DFT results

BaVOF4 (Fdd2); r²SCAN+U; volume: 14 Å³/atom; vs experiment: volume = 14.40 Å³/atom (diffraction)
Ge2Sb2Se5 (P-3m1); r²SCAN+rVV10; volume: 25 Å³/atom
NbS0.75Se2.25 (P21/m), random alloy; r²SCAN+rVV10; volume: 21 Å³/atom
Sc4SiS2 (Cmcm); DFT-r2SCAN; volume: 19 Å³/atom
Tl3InS2 (C2/m); r²SCAN+rVV10; volume: 29 Å³/atom
CuSbSe2 (R3m); r²SCAN+rVV10; volume: 23 Å³/atom
Sr6GaN (C2/m); r²SCAN+rVV10; volume: 39 Å³/atom
CdxMg1−xSiAs2 (x = 0.357) (I-42d), random alloy; DFT-r2SCAN; volume: 24 Å³/atom
LaCu0.5Rh1.5Si2 (I4/mmm), random alloy; DFT-r2SCAN; volume: 17 Å³/atom
antiperovskite La3AlN (Pm-3m); r²SCAN+rVV10; volume: 26 Å³/atom
LaFe (R-3m); r²SCAN+rVV10; volume: 24 Å³/atom
CuAlxIn1−xSe2 (x = 0.375) (I-42d), random alloy; DFT-r2SCAN; volume: 23 Å³/atom
YSi1−xGax (x = 0.767) (Cmcm), random alloy; DFT-r2SCAN; volume: 23 Å³/atom
Cr3(PO4)2 (P21/c); r²SCAN+U; volume: 12 Å³/atom
Na8GeAs4 (Fd-3m); DFT-r2SCAN; volume: 25 Å³/atom
BaSr3Ti4O12 (P4/mmm); DFT-r2SCAN; volume: 12 Å³/atom
alpha-Mn2GeO4; r²SCAN+U; volume: 12 Å³/atom
ZrxHf1−xVSi (x = 0.75) (P4/nmm), random alloy; DFT-r2SCAN; volume: 16 Å³/atom
Al2.5Ru1.5C3 (R-3m), random alloy; DFT-r2SCAN; volume: 12 Å³/atom
zinc-blende HgSe (F-43m); r²SCAN+rVV10; volume: 29 Å³/atom; vs experiment: volume = 27.98 Å³/atom (diffraction)
Cu2ZnSiSe3S (Pmn21), random alloy; DFT-r2SCAN; volume: 20 Å³/atom
CsNa8B21O36 (I-4); DFT-r2SCAN; volume: 11 Å³/atom
Pb0.938Ni0.062S (Fm-3m), random alloy; r²SCAN+rVV10; volume: 26 Å³/atom
Sr3Ga3SbSi2O14 (P321); DFT-r2SCAN; volume: 13 Å³/atom